{"compound": "RuSr3O6", "space_group": "P21/c", "method": "DFT-r2SCAN", "formation enthalpy [eV atom⁻¹]": -2.33}
{"compound": "In3AgPt2Y3", "space_group": "P-62m", "method": "DFT-r2SCAN", "formation enthalpy [eV atom⁻¹]": -0.94}
{"compound": "LaHgO2Br", "space_group": "P21/m", "method": "DFT-r2SCAN", "formation enthalpy [eV atom⁻¹]": -2.13}
{"compound": "SnIr4Sc5", "space_group": "P4/mmm", "method": "DFT-r2SCAN", "formation enthalpy [eV atom⁻¹]": -1.02}
{"compound": "PuTm2Rb2S6", "space_group": "C2/m", "method": "r2SCAN+rVV10", "formation enthalpy [eV atom⁻¹]": -2.07}
{"compound": "Ta3NbMo4", "space_group": "P4/mmm", "method": "DFT-r2SCAN", "formation enthalpy [eV atom⁻¹]": -0.18}
{"compound": "CsTl3Te2", "space_group": "Immm", "method": "r2SCAN+rVV10", "formation enthalpy [eV atom⁻¹]": -0.54}
{"compound": "Sn5CdBr12", "space_group": "C2/m", "method": "r2SCAN+rVV10", "formation enthalpy [eV atom⁻¹]": -0.82}
{"compound": "RbNa2ZrF8", "space_group": "P2/m", "method": "DFT-r2SCAN", "formation enthalpy [eV atom⁻¹]": -3.21}
{"compound": "Pd3NbMg2Sb3", "space_group": "Cc", "method": "DFT-r2SCAN", "formation enthalpy [eV atom⁻¹]": -0.60}
{"compound": "ZnCuRhSc", "space_group": "F-43m", "method": "DFT-r2SCAN", "formation enthalpy [eV atom⁻¹]": -0.50}
{"compound": "GdGa2", "space_group": "P6/mmm", "experimental value": "formation enthalpy = -218.4 kJ/mol (high-temperature direct synthesis calorimetry)", "method": "DFT-r2SCAN", "formation enthalpy [eV atom⁻¹]": -0.74}
{"compound": "Sn2Ga3AgCa3", "space_group": "P-62m", "method": "DFT-r2SCAN", "formation enthalpy [eV atom⁻¹]": -0.51}
{"compound": "C4H10N12O8", "space_group": "C2/c", "method": "r2SCAN+rVV10", "formation enthalpy [eV atom⁻¹]": -0.14}
{"compound": "SnLu2Cl2", "space_group": "P-3m1", "method": "r2SCAN+rVV10", "formation enthalpy [eV atom⁻¹]": -1.63}
{"compound": "PdFe3Hf4", "space_group": "Pmmm", "method": "DFT-r2SCAN", "formation enthalpy [eV atom⁻¹]": -0.25}